Computed values

[PBE] hexagonal InN: minimum optical phonon frequency ω_min at the Γ point (imaginary modes negative) = 84.14 cm-1
[PBE] Eu2Se3Zn (I4/mmm, #139) (remark: doubtful): density of states N(E) averaged over approximately E_F ± 0.2 eV = 1.185 states/eV per atom, spin polarization around the Fermi energy = 90.57 %
[PBE] Ni2CuAl3 (Pm), +1.5% biaxial strain in the (100) plane: density of states N(E) averaged over approximately E_F ± 0.2 eV = 0.409 states/eV per atom
[LDA] S4SnTi (I-4, #82): atomic volume = 23.6 Å³/atom
[SevenNet-l3i5 (machine-learned potential)] AlCV2 MAX phase, +2.4% uniaxial strain along [11-20]: E(ε) − E(0) = 3.391 meV per atom, axial stress under uniaxial loading (tensile positive) = 3.716 GPa
[PBEsol] Al2AsP (R3m, #160), +1% biaxial strain in the (0001) plane: minimum optical phonon frequency ω_min at the Γ point (imaginary modes negative) = 86.12 cm-1, ⟨ε_∞⟩ = 8.960
[revTPSS] CuSe (Fm-3m, #225): E_form = -0.03 eV atom⁻¹ [experimental value: CuSe (P63/mmc): formation enthalpy = -39.5 kJ/mol (powder, 298.15 K, calorimetry)]
[PBEsol] Rb3Ge3Br2ClI6 (Cm), +0.75% biaxial strain in the (001) plane: hole conductivity effective mass (directional harmonic mean) = 0.068 m₀, E(ε) − E(0) = 0.246 meV per atom, average in-plane normal stress (+ tensile, − compressive) = 0.169 GPa
[HSE06@PBE] MoS4W (P-3m1, #164): calculated VBM–CBM gap = 1.39 eV [experimental value: MoS4W (alloy, P63/mmc): band gap = 1.4 eV (photoluminescence at ambient conditions)]
[HSE06@PBE] GeO4Si (P-6m2, #187): calculated VBM–CBM gap = 6.23 eV
[PBEsol] GeI2LaLu, ultrathin sheet, +2.4% biaxial strain in its plane (remark: doubtful): electron affinity = 4.28 eV
[optB88-vdW] BiNaO6Zr2 (P4/mmm, #123): electron effective mass = 0.43 m₀